First-principles data

optB88-vdW predicts that CoMo in Pm-3m (remark: without LO-TO splitting) has a maximum zone-center phonon frequency (no LO-TO splitting) of 133 cm-1. LDA predicts that CuS in P42/mmc (at 10 GPa) has a min. optical phonon freq. at Γ (imag. as negative) of 121.2 cm-1. PBEsol predicts that orthorhombic tridymite (SiO2) in C2221 (+0.75% biaxial strain in the (001) plane) has a calculated energy band gap of 5.58 eV. In experiments on unstrained SiO2 (quartz, P3121), the band gap is 9.0 eV (approximate). GFN1-xTB (tight binding) gives NbMoSe4 in Cm (-1.5% uniaxial strain along [100]) a density of states N(E) averaged over approximately E_F ± 0.2 eV of 0.737 states/eV per atom, a strain energy of 1.771 meV/atom and a uniaxial normal stress (compression negative) of -1.827 GPa. r²SCAN predicts that La2Rh2In in P4/mbm (on the lattice of La2Rh2Cd) has a density of states N(E) averaged over approximately E_F ± 0.2 eV of 0.516 states/eV per atom. LDA predicts that Mo3ReS8 in P-6m2 (-1.5% uniaxial strain along [1-100]) has a calculated energy band gap of 0.00 eV. r²SCAN gives Zr3VO8 in Pm-3m (at 2 GPa) a volume of 10.4 Å³/atom. PBEsol predicts that HfTiZr2O8 in P-1 (+3% biaxial strain in the (001) plane, other dimensions held) has a strain energy of 28.44 meV/atom and an average in-plane stress (tensile positive) of 12.17 GPa. LDA gives a sheet of Mo2SSe3 (remark: without LO-TO splitting) a maximum zone-center phonon frequency (no LO-TO splitting) of 421 cm-1. PBE predicts that wurtzite GaN in P63mc (+0.75% biaxial strain in the (0001) plane) has a min. optical phonon freq. at Γ (imag. as negative) of 136.9 cm-1, a mean clamped-ion dielectric constant of 6.086 and an orientationally averaged refractive index in the long-wavelength limit of 2.467. As measured, unstrained GaN (P63mc) has an electronic permittivity of 5.3. As measured, unstrained GaN (hexagonal, P63mc) has a refractive index of 2.4. PBE gives ordered Al2Mg0.5Zn0.5O4 in F-43m (+1% biaxial strain in the (111) plane) a volume of 9.9 Å³/atom. PBE+D3(BJ) gives WMo2ReS8 in P3m1 a net magnetization of 0.02 μ_B/atom. HSE06 gives wurtzite CdTe in P63mc a calculated energy band gap of 1.40 eV. In the lab, CdTe (P63mc) shows a band gap of 1.47 eV (film, UV-Vis absorption). SCAN gives Ta5Ti2C6Si in R3m a calculated energy band gap of 0.00 eV. GFN1-xTB (tight binding) predicts that Ga4Al3As7 in R3m (R3m order with 29% unlike pairs) has an E_rel (reference: R3m ordering, 14% unlike pairs) of -7.292 meV/atom. Stillinger-Weber (force field) predicts that wurtzite HgTe has a Voigt–Reuss–Hill shear modulus of 14.44 GPa, a Hill Young's modulus E_H of 38.89 GPa, an elastic stiffness constant C11 of 62.67 GPa, an elastic stiffness constant C12 of 33.65 GPa, an elastic stiffness constant C13 of 30.61 GPa and an elastic stiffness constant C33 of 65.71 GPa. As measured, HgTe (F-43m) has a shear modulus of 14.7 GPa and a Young's modulus of 39.4 GPa (290 K, Hill average from single-crystal stiffnesses).